First-principles data

RPA@r²SCAN predicts that IrRu (C2/m) has an E_f of -0.05 eV atom⁻¹.
PET-OMat-S (machine-learned potential) predicts that Bi1 S2 Tl1 (R-3m) (external pressure of 1 GPa) has a V/N of 27.1 Å³ per atom. Experiment gives Bi1 S2 Tl1 (R-3m) at ambient pressure a volume of 26.59 Å³/atom (295 K, diffraction).
DFT (PBEsol) gives B3 N2 P1 (C222) a V/N of 7.7 Å³ per atom.
MACE-MPA-0+D3(BJ) (machine-learned potential) predicts that Al1 Cd1 Sb1 Se1 (R3m) has a lowest optical-branch frequency at the BZ center (negative for an imaginary mode) of 34.67 cm-1.
DFT (PBEsol) gives ZnCd3Se4 (Amm2) a V/N of 28.0 Å³ per atom.
r2SCAN meta-GGA gives Ti3NbAl2C2 (P3m1) a N(E) within ~0.2 eV of E_F of 0.349 states/eV per atom.
HISS gives Ag1 Br1 Cl3 Ga1 (P1) (+2% [100] uniaxial strain, lateral dimensions fixed) a calculated minimum direct band gap of 5.490 eV.
DFT (PBEsol) predicts that Ag2 Nb1 Ta3 W2 (Pmm2) has a lowest optical-branch frequency at the BZ center (negative for an imaginary mode) of 57.96 cm-1, an e-ph coupling constant of 0.677 and an electron mean free path λ (300 K) of 3.522 nm.
DFT-LDA predicts that Mg1 Te2 Zn1 (P-4m2) (under uniaxial strain of +2.4% in the [001] direction) has a V/N of 29.8 Å³ per atom.
N12 gives Al4 Ni3 Pt1 (Pmmm) a N(E) within ~0.2 eV of E_F of 0.363 states/eV per atom.
DFT (PBEsol) predicts that C1 Mo2 Si2 Sr1 (P4/mmm) (shear strain of +3.6% between the [100] and [001] directions) has a lowest optical-branch frequency at the BZ center (negative for an imaginary mode) of 135.0 cm-1.
LDA (VWN) predicts that Ca4 Ga1 P1 (P4/mmm) has a calculated VBM–CBM gap of 0.00 eV.
PET-OMat-S (machine-learned potential) gives HfTiSi (I4/mmm) an elastic stiffness coefficient c44 of 85.91 GPa and an isotropic Poisson ratio (VRH) of 0.276.
rMS-RPBEl predicts that Na2 Pd3 Se4 (Fmmm) has a V/N of 24.2 Å³ per atom.
r²SCAN+SOC gives Al1 Si2 Zr2 (Immm) a N(E) within ~0.2 eV of E_F of 0.418 states/eV per atom.
DFT-LDA gives Al9 Nb1 Ti2 (Fmmm) a N(E) within ~0.4 eV of E_F of 0.365 states/eV per atom.